When Na2Ni2C6O15 (R-3c) is calculated with r²SCAN+U, the ρ is 2.69 g/cc and the formation energy ΔEcp relative to the most competing phases is 145 meV per atom.

When HfPt7Cu (P312) is calculated with r2SCAN meta-GGA, the ρ is 19.33 g/cc, the formation energy ΔEcp relative to the most competing phases is 72 meV per atom, the cohesive energy Ec is 6.07 eV/atom and the total density of states (TDOS) at EF is 0.66 per eV per atom.

When Ni₆GeP₂ (P6̄2c) is calculated with DFT-LDA, the bulk elastic modulus is 228 GPa.

We ran r2SCAN meta-GGA on Er₂SiO₅ (P2₁/c) and found that its ρ is 7.57 g/cc and its formation energy ΔEcp relative to the most competing phases is 14 meV per atom. Experiment gives Er2SiO5 (C2/c) a density of 6.8 g/cm³.

When LaHoSiO4Te (Pbcm) is calculated with r2SCAN meta-GGA, the bulk elastic modulus is 111 GPa.

We ran r²SCAN+rVV10 on Zn (R3̄m) and found that its enthalpy of formation is 0.01 eV/atom.

When Zr₃CCl₈ (Fmmm) is calculated with r2SCAN meta-GGA, the enthalpy of formation is -1.78 eV/atom.

We ran the study of adsorption in HSE06 (starting from r²SCAN's structures) on the (100) face of rock salt NbC (Fm3̄m) and found that its Ead of H using HSE06 is 0.32 eV.

We ran r²SCAN+rVV10 on the (100) surface of Ca4(CN2)N2 (Pnma) and found that its ionization potential (IP) is 3.54 eV.

We ran r²SCAN+rVV10 on the (111) face of SrY₂Al₂Ge₂Te₃ (Cm) and found that its surface energy γ is 0.71 J/m².

We ran r2SCAN meta-GGA on LaV3O9 (P63/m) and found that its atomic volume is 16.5 Å³/atom.

We ran r2SCAN meta-GGA on Ba2Ca2Cu3O8 (I4/mmm) and found that its bulk elastic modulus is 115 GPa.

We ran r²SCANh on RbScTe₂ (R3̄m) and found that its atomic volume is 34.2 Å³/atom.

We ran r2SCAN meta-GGA on CsCl-type TiRu and found that its atomic volume is 14.4 Å³/atom. In the lab, TiRu (Pm-3m) shows a volume of 14.47 Å³/atom (diffraction).

We ran r2SCAN meta-GGA on the (202̄1) face of Tc₃Co (P6₃/mmc) and found that its surface energy γ is 3.01 J/m².

We ran r2SCAN meta-GGA on the (001) face of HfZr₂ (Cmcm) and found that its surface energy γ is 1.83 J/m².

When Ba2Sr2CuAsS3 (P63/mmc) is calculated with r2SCAN meta-GGA, the ρ is 4.50 g/cc, the formation energy ΔEcp relative to the most competing phases is 20 meV per atom and the cohesive energy Ec is 4.51 eV/atom.

We ran r²SCAN+rVV10 on Zr₂N₂Te (P3̄m1) and found that its elastic shear modulus is 74 GPa and its E-modulus is 190 GPa.

When LiCr4N5 (P-1) is calculated with r2SCAN meta-GGA, the bulk elastic modulus is 227 GPa.

When the (010) face of Mg₃Ni₂ (Cmmm) (nonmagnetic calculation) is calculated with r2SCAN meta-GGA, the surface energy γ is 0.89 J/m².

We ran r2SCAN meta-GGA on Ta7MoN8 (P-62m) and found that its elastic shear modulus is 182 GPa and its E-modulus is 462 GPa.

We ran r2SCAN meta-GGA on ZnO (Immm) and found that its enthalpy of formation is -1.54 eV/atom. In the lab, ZnO (zincite, P63mc) shows a formation enthalpy of -348.3 kJ/mol, or -1.805 eV/atom (298 K).

We ran DFT (PBEsol) on the (101̄0) face of HgZr₄N₃ (P6₃/mmc) and found that its surface energy γ is 1.89 J/m².

When Bi₂Se₂S (R3̄m) is calculated with HSE06 with spin-orbit coupling, the calculated band gap is 0.13 eV.